## MgO (P63/mmc)
r2SCAN meta-GGA results
atomic volume: 9 Å3/atom
lab value: MgO (Fm-3m): volume = 9.34 Å³/atom (296 K, diffraction)

## Pd9Ni3Hf4 (P-6m2), (0001) facet, non-spin-polarized
r2SCAN meta-GGA results
surface energy per unit area: 1.7 J m-2